crystal  symmetry  system  method  remark  result  lab value
Sr$_2$Ca$_2$Be$_3$SO$_4$F$_{12}$  P-4  -  r2SCAN+rVV10  -  shear modulus 39 GPa; Young's modulus 103 GPa  -
Nb$_2$Ta$_{15}$Hf$_2$Bi$_5$O$_{54}$  P1  -  r2SCANh  -  formation energy -2.83 eV/atom  -
Cs3BaSiAsS3  P1  -  HSE06+D3  -  formation energy -1.27 eV/atom  -
Al$_{59}$Mo$_{10}$Ti$_{11}$  C2/m  V$_\text{Mo}$ (q = 0) defect, Mo-rich limit  r2SCAN  -  formation energy 2.04 eV  -
Ba$_2$PF  R-3m  -  HSE06  -  calculated least direct gap 1.82 eV; calculated band gap with spin-orbit coupling 1.73 eV  -
GdLiKF$_5$  P2$_1$/c  -  r2SCAN  -  formation energy -3.76 eV/atom  -
monoclinic TlS  C2/c  -  HSE06  -  calculated least direct gap 1.21 eV; calculated band gap with spin-orbit coupling 1.18 eV  TlS (I4/mcm): band gap 1.1 eV (single crystal); TlS (α-NaFeO2 type, R-3m): optical gap 1.0 eV (normal conditions, approximate, optical absorption)
SeO$_2$  Pmc2$_1$  -  DD-RSH-CAM with spin-orbit coupling  -  calculated band gap 6.70 eV  -
LaTi3NbN5  Pmm2  -  r2SCAN  -  density 6.50 g/cm³; energy above competing phases 61 meV/atom; cohesive energy 6.52 eV/atom; states at Fermi level 0.37 per eV per atom  -
Sc$_3$K$_3$PoSe$_5$  P2$_1$/m  -  HSE06  -  calculated band gap 1.15 eV  -
Co$_2$SiB$_2$  Cmmm  -  r2SCAN  -  formation energy -0.07 eV/atom  -
AlVO4  Cmcm  -  r2SCAN+U  -  net magnetic moment 0.00 μB/atom  -
W14Os3Ir15  Pm  -  RPBE  −1.13 eV on another face  adsorption energy of O by RPBE -0.39 eV  -
Ga$_4$As$_2$O$_9$  Pbam  -  r2SCAN  -  formation energy -1.80 eV/atom  -
MgBeTe2  I-42d  -  HSE06+D3  -  calculated band gap 2.69 eV  -
SnRaO$_3$  P6$_3$/mmc  -  HSE06  -  calculated least direct gap 3.33 eV  -
Ga$_{12}$Ru$_4$Ba$_3$  P4/mmm  -  r2SCAN  -  volume 23.3 Å³/atom  -
ZnV  P4/nmm  (001)-oriented surface  r2SCAN  -  work function 4.30 eV  -
Ta$_2$Hf$_2$O$_9$  Ima2  -  r2SCAN  -  net magnetic moment 0.00 μB/atom  -
TaHfMg$_3$La$_3$O$_{12}$  Fddd  -  r2SCAN  -  volume 13.6 Å³/atom  -
AgHF$_2$  P4/mbm  (100)-oriented surface  r2SCAN  -  surface energy 0.29 J/m2  -
NbCrO$_4$  I4$_1$md  -  HSE06  -  calculated least direct gap 3.65 eV; density 5.36 g/cm³; energy above competing phases 29 meV/atom  NbCrO4 (alloy, P42/mnm): band gap 2.39 eV (UV-vis diffuse reflectance)
Zr$_6$ON$_5$  C2/m  -  r2SCAN  -  bulk modulus 248 GPa  -
ScAlO3  R3c  -  LDA  -  density 4.22 g/cm³; energy above competing phases 50 meV/atom  ScAlO3 (perovskite, Pnma): density 4.28 g/cm³